Simulation summary

With DFT (r2SCAN), we obtain for rhombohedral TaNbMoP3 (No. 146) a formation energy of -0.93 eV per atom.
Calculations on orthorhombic TiV2Ga3 (No. 65) (+2.4% [010] uniaxial strain) with DFT-PBEsol (remark: without LO-TO splitting) yield a highest optical phonon frequency at Γ of 317 cm-1.
With hybrid DFT (HSE06), we obtain for orthorhombic Ba3CaBiTe2Br (No. 71) a theoretical bandgap energy of 1.14 eV.
With DFT (r2SCAN), we obtain for orthorhombic HfCuPtPd (No. 47) a cell volume per atom of 15.5 Å³/atom.
With TM, we obtain for monoclinic Fr2K4I4BrCl (No. 8) a cell volume per atom of 43.7 Å³/atom.
With rVV10, we obtain for trigonal InGeO3 (No. 162) a formation energy of -1.58 eV per atom.
Calculations on tetragonal ZrSn2GeO8 (No. 82) with MACE-MPA-0 (machine-learned potential) (remark: doubtful: the cell is unstable against strain in DFT) yield a single-crystal elastic constant C11 of 241.2 GPa, a single-crystal elastic constant C12 of 246.6 GPa, a single-crystal elastic constant C13 of 116.2 GPa, a single-crystal elastic constant C33 of 252.7 GPa and a single-crystal elastic constant C44 of 17.95 GPa.
Calculations on trigonal Ti2MoS5Se (No. 156) with rVV10 (remark: without LO-TO splitting) yield a highest optical phonon frequency at Γ of 379 cm-1.
Calculations on tetragonal La2NiZnC (No. 123) with DFT (r2SCAN) yield a cell volume per atom of 21.1 Å³/atom.
With DFT-PBEsol, we obtain for TaSi4C4Sn (P3m1) an electronic DOS in a window of about ±0.2 eV centered on the Fermi energy of 0.390 states/eV per atom.
Calculations on hexagonal dipotassium diselenide (No. 187) (fixed RbSe cell) with PBEsol0 yield a theoretical bandgap energy of 2.25 eV.
Calculations on monoclinic HfSnTe4 (No. 12) with HSE06+D3(BJ) yield a theoretical bandgap energy of 0.00 eV.
In experiments on Mg2Si (cubic, Fm-3m), the formation enthalpy is -63.59 kJ/mol. Calculations on hexagonal dimagnesium silicide (No. 189) with hybrid DFT (HSE06) (remark: doubtful: it includes the strain energy of another functional's geometry) yield a formation energy of -0.11 eV per atom.
With hybrid DFT (HSE06), we obtain for trigonal Ni2AlSi2 (No. 164) a cell volume per atom of 12.5 Å³/atom.
With PBEsol+SOC, we obtain for tetragonal PtPdAgSi (No. 99) an electronic DOS in a window of about ±0.2 eV centered on the Fermi energy of 0.293 states/eV per atom and an average v_F of 6.820 10⁵ m/s.
With rVV10, we obtain for rhombohedral MgHfN2 (No. 166) (-1% [0001] uniaxial strain) a cell volume per atom of 11.4 Å³/atom.
In the lab, Mg2Sr (P63/mmc) shows a volume of 31.40 Å³/atom (diffraction). With hybrid DFT (HSE06), we obtain for cubic Mg2Sr (No. 227) a cell volume per atom of 31.8 Å³/atom.
With DFT-PBEsol, we obtain for monoclinic barium metavanadate (No. 12) a theoretical E_g (direct) of 2.864 eV.
Calculations on trigonal Ti3MoAl2C2 (No. 156) with OFR2 yield an electronic DOS in a window of about ±0.2 eV centered on the Fermi energy of 0.351 states/eV per atom.
Calculations on tetragonal Ag2NiGeS4 (No. 82) with PET-OMat-S (machine-learned potential) yield a bulk modulus K of 60 GPa.
With DFT (r2SCAN), we obtain for Zr2W (C2/m) (on the lattice of Ti2W) (remark: without LO-TO splitting) a highest optical phonon frequency at Γ of 248 cm-1.
Calculations on tetragonal SnCd3Te4 (No. 121) with DFT-PBEsol yield a cell volume per atom of 36.8 Å³/atom.
With CHGNet 0.3.0+D3(BJ) (machine-learned potential), we obtain for rhombohedral H4PbNCl3 (No. 146) (shear strain of +2.25% between the [1-100] and [0001] directions) an E(ε) − E(0) of 0.185 meV/atom and a shear stress τ of 0.085 GPa.
Calculations on orthorhombic ZnAlNO (No. 29) with r2SCAN+D3(BJ) yield a conduction-band effective mass of 0.31 mₑ.